Task: estimate the DFT-r2SCAN result for CrNiRh [Ama2].
Answer: mean atomic volume 12.4 Å³ per atom

Experiment gives YIn3 (Pm-3m) a volume of 24.33 Å³/atom (diffraction).
Q: What does DFT-r2SCAN give for L12 YIn3 (spin polarisation off)?
A: The mean atomic volume is 24.6 Å³ per atom.

Task: estimate the DFT-r2SCAN result for tetragonal BaYb4O5 [I4/m, no. 87].
Answer: mean atomic volume 15.1 Å³ per atom

Q: What does DFT-r2SCAN give for cubic CeAu4Bi [F-43m, no. 216]?
A: The mean atomic volume is 21.9 Å³ per atom.

Q: What does DFT-r2SCAN give for hexagonal La3Pd3ZnP2 [P6_3/mmc, no. 194]?
A: The mean atomic volume is 21.9 Å³ per atom.

In experiments on Cs3SbS4 (Pnma), the volume is 36.21 Å³/atom (298 K, diffraction).
Task: estimate the r2SCAN+rVV10 result for orthorhombic cesium tetrathioantimonate [Pnma, no. 62].
Answer: mean atomic volume 35.8 Å³ per atom

Q: What does DFT-r2SCAN give for LaPtP [P63/mmc]?
A: The mean atomic volume is 21.2 Å³ per atom.

Task: estimate the DFT-PBE result for tetragonal LuThMn2C2 [P4_222, no. 93].
Answer: mean atomic volume 16.5 Å³ per atom

Task: estimate the DFT-PBE result for tetragonal LaRh2Be2 [I4/mmm, no. 139].
Answer: mean atomic volume 16.0 Å³ per atom

Q: What does r2SCAN+rVV10 give for triclinic Si2N2H3Cl13 [P1, no. 1]?
A: The mean atomic volume is 23.2 Å³ per atom.

Experimentally, Ba2LaAg5S6 (C2/m) has a volume of 23.47 Å³/atom (diffraction).
Task: estimate the r2SCAN+rVV10 result for monoclinic Ba2LaAg5S6 [C2/m, no. 12].
Answer: mean atomic volume 23.5 Å³ per atom

Q: What does DFT-PBEsol give for cubic MgNi4Cd [F-43m, no. 216]?
A: The mean atomic volume is 12.8 Å³ per atom.

Task: estimate the DFT-r2SCAN result for monoclinic Na2Hg3F12 [C2/m, no. 12].
Answer: mean atomic volume 15.2 Å³ per atom

Task: estimate the optB86b-vdW result for monoclinic OH2BrCl3 [Cm, no. 8].
Answer: mean atomic volume 20.1 Å³ per atom

Task: estimate the r2SCAN+rVV10 result for cubic Sr3PCl3 [Pm-3m, no. 221].
Answer: mean atomic volume 30.7 Å³ per atom

Q: What does DFT-r2SCAN give for AgAsSeS [Cc]?
A: The mean atomic volume is 22.8 Å³ per atom.